Computed values

With PBE0, we obtain for C14 YOs2 in P63/mmc an average volume per atom of 18 Å³/atom.
Calculations on jeppeite (potassium hexatitanate) with HSE06 yield an average volume per atom of 13 Å³/atom. In the lab, K2Ti6O13 (C2/m) shows a volume of 12.73 Å³/atom (diffraction).
With vdW-DF3-opt2, we obtain for kesterite CZTS an average volume per atom of 20 Å³/atom. In the lab, it shows a volume of 20.02 Å³/atom (293 K, diffraction).
Calculations on K3CdB5O10 in P21/c with AM05 (remark: it relaxed far from the starting structure) yield an average volume per atom of 15 Å³/atom. Measurements on it find a volume of 13.75 Å³/atom (296 K, diffraction).
Calculations on TiS3 in P21/m with r2SCAN yield an average volume per atom of 19 Å³/atom. Experimentally, it has a volume of 18.12 Å³/atom (293 K, diffraction).
With HSEsol, we obtain for beta-gallium(II) sulfide an average volume per atom of 22 Å³/atom. Measurements on GaS (P63/mmc) find a volume of 21.57 Å³/atom (diffraction).
With r2SCANh, we obtain for montebrasite (LiAl(PO4)(OH)) an average volume per atom of 9 Å³/atom. As measured, it has a volume of 8.90 Å³/atom (diffraction).
Calculations on barium hexaboride in Pm-3m, No. 221 with rVV10 yield an average volume per atom of 11 Å³/atom. Experimentally, BaB6 (Pm-3m) has a volume of 11.11 Å³/atom (diffraction).
With optB88-vdW, we obtain for GdCd4O(BO3)3 in Cm an average volume per atom of 12 Å³/atom. When it is measured, the volume is 12.04 Å³/atom (293 K, diffraction).
With rev-vdW-DF2, we obtain for In2BP3O12 in P63/m, No. 176 an average volume per atom of 13 Å³/atom. Measurements on it find a volume of 12.42 Å³/atom (293 K, diffraction).
Calculations on tantalum in Im-3m, No. 229 with PBE+D3 yield an average volume per atom of 18 Å³/atom. Experiment gives it a volume of 18.06 Å³/atom (diffraction).
With RPBE, we obtain for MgCu2-type cerium dialuminide an average volume per atom of 22 Å³/atom. When it is measured, the volume is 21.74 Å³/atom (diffraction).
Calculations on KBO2 in R-3c with vdW-DF2 yield an average volume per atom of 15 Å³/atom. When it is measured, the volume is 14.37 Å³/atom (diffraction).
Calculations on AlVTe2O8 in P21/c with vdW-DF-cx yield an average volume per atom of 13 Å³/atom. Experiment gives AlVTe2O8 (P21/c) a volume of 13.05 Å³/atom (298 K, diffraction).
Calculations on Th2Se5 in Pbcn, No. 60 with r2SCAN yield an average volume per atom of 25 Å³/atom. In the lab, it shows a volume of 24.07 Å³/atom (diffraction).
With PBEsol, we obtain for MnGeO3 in Pbca an average volume per atom of 12 Å³/atom. In experiments on it, the volume is 12.07 Å³/atom (diffraction).
With r2SCAN0, we obtain for wurtzite AlN in P63mc an average volume per atom of 10 Å³/atom. When it is measured, the volume is 10.43 Å³/atom (diffraction).
With PBE, we obtain for vacancy-ordered double perovskite rubidium hexabromostannate an average volume per atom of 37 Å³/atom.
With optB88-vdW, we obtain for LuAu2 in I4/mmm, No. 139 an average volume per atom of 20 Å³/atom.
With rev-vdW-DF2, we obtain for magnesium plumbide in Fm-3m, No. 225 an average volume per atom of 27 Å³/atom. In experiments on it, the volume is 26.62 Å³/atom (diffraction).
Calculations on chromium(III) sulfate in R-3, No. 148 with vdW-DF3-opt2 yield an average volume per atom of 12 Å³/atom. In experiments on Cr2(SO4)3 (R-3), the volume is 12.30 Å³/atom (diffraction).
Calculations on Heusler Ni2TiGa with AM05 yield an average volume per atom of 12 Å³/atom. Measurements on it find a volume of 12.71 Å³/atom (diffraction).
Calculations on cubic BaSnO3 in Pm-3m with vdW-DF-cx yield an average volume per atom of 14 Å³/atom. In experiments on it, the volume is 13.87 Å³/atom (diffraction).
Calculations on strontium yttrium niobate in P21/c, No. 14 with HSEsol yield an average volume per atom of 14 Å³/atom. Experimentally, it has a volume of 14.05 Å³/atom (293 K, diffraction).
With r2SCAN+rVV10, we obtain for α-CdSO4 in Pmn21 an average volume per atom of 12 Å³/atom. In the lab, it shows a volume of 12.12 Å³/atom (diffraction).
Calculations on rock-salt potassium hydride with revPBE yield an average volume per atom of 25 Å³/atom. When KH (Fm-3m) is measured, the volume is 23.15 Å³/atom (diffraction).
Calculations on Heusler Co2FeGe with B3LYP yield an average volume per atom of 12 Å³/atom.
Calculations on PtTe in R-3m with PBE yield an average volume per atom of 24 Å³/atom. Experiment gives it a volume of 22.65 Å³/atom (diffraction).
With vdW-DF2, we obtain for YCu2 in Imma, No. 74 an average volume per atom of 20 Å³/atom. Measurements on it find a volume of 18.07 Å³/atom (diffraction).
With LDA, we obtain for BaTm2ZnO5 in Pnma, No. 62 an average volume per atom of 13 Å³/atom. Experimentally, it has a volume of 13.57 Å³/atom (diffraction).
With BEEF-vdW, we obtain for D022 titanium trialuminide an average volume per atom of 16 Å³/atom.
With PET-MAD (a learned potential that was trained on r2SCAN), at its own relaxed structure and not DFT's, we obtain for cubic strontium fluoride an average volume per atom of 16 Å³/atom. Experiment gives it a volume of 15.54 Å³/atom (diffraction).